Formula; Symmetry; System; Method; Remark; IP [eV]; experiment
rock-salt strontium telluride(0 0 1) surface; -; slab thickness = 13.4 Å; PBE; -; 4.53; -
h-magnesium oxide(0001) surface; P6_3/mmc, No. 194; slab thickness = 8.5 Å; PBEsol; -; 5.61; MgO (Fm-3m): ionisation energy 9.1 eV (UPS)
As2S3; P-1; sheet, 1 layer; LDA; -; 5.52; -
GaAlAsSb; P3m1; (11-20) surface, 8.4 Å film; WC; -; 4.97; -
ordered In0.5Al0.5N(1 1 0) surface; I-42d, No. 122; slab thickness = 6.6 Å; LDA; -; 5.59; -
ordered In0.2Ga0.8Sb(11-20) surface; R3m, No. 160; slab thickness = 8.8 Å; PBE; -; 4.53; -
Mg3NiC4(0 1 0) surface; Immm, No. 71; slab thickness = 4.3 Å; PBE; -; 4.07; -
AlSc2N3(0 0 1) surface; I4/mmm, No. 139; slab thickness = 6.5 Å; r²SCAN; -; 3.04; -
rubidium bromide(1 1 0) surface; Pm-3m, No. 221; slab thickness = 11.2 Å; RPBE; -; 5.11; -
ordered In0.5Ga0.5N(0 1 0) surface; Cm, No. 8; slab thickness = 8.4 Å; PW91; -; 5.41; -
InGaAl2N4(0 1 0) surface; Cm, No. 8; slab thickness = 6.4 Å; PBE+D3(BJ); -; 5.64; -
NiTeSe(11-20) surface; P3m1, No. 156; slab thickness = 3.7 Å; WC; doubtful: the result may owe much to the strain of another method's geometry; 4.67; -
zinc-blende cadmium sulfide(1 1 0) surface; F-43m, No. 216; slab thickness = 6.3 Å; SCAN; -; 6.15; CdS (phase not stated): ionisation energy 6.7 eV (single crystal, (110) face, 1x1 surface)
tetragonal copper(I) sulfide(0 0 1) surface; -; slab thickness = 5.2 Å; HSE06; -; 5.29; -
MoSeTe; P-3m1, No. 164; 2D sheet, number of layers: 1; HSE06@PBE; doubtful; 4.89; -
α-cristobalite-like carbon dioxide(1 0 0) surface; -; slab thickness = 8.1 Å; HSE06@PBE; -; 9.62; -
rutile (titanium dioxide); -; (0 0 1) slab, slab thickness = 5.9 Å; PBEsol; -; 6.86; ionisation energy 7.36 eV (single crystal, (001) face, photoelectron spectroscopy)
BAlAsBi(11-20) surface; R3m, No. 160; slab thickness = 3.9 Å; LDA; -; 5.19; -
Zn2NCl(0 1 0) surface; Pna2_1, No. 33; slab thickness = 10.9 Å; PBE+D3; -; 6.23; -
Mo3TeSe5; -; 2D sheet; PBE; doubtful; 5.37; -
ordered GeS0.5Se0.5; -; neutral vacancy on the selenium sublattice (V_Se) in a sheet, supercell of 32 atoms; revPBE; doubtful; 4.39; -
GeSb2Se4; -; neutral Se-on-Ge antisite in a sheet, 28-atom cell; rev-vdW-DF2; doubtful; 4.89; -
Sb2Se2Te; R-3m, No. 166; 2D sheet, number of layers: 1; HSEsol; -; 5.83; -
Au4NI(1 0 0) surface; I-4m2, No. 119; slab thickness = 7.2 Å; r²SCAN; -; 4.64; -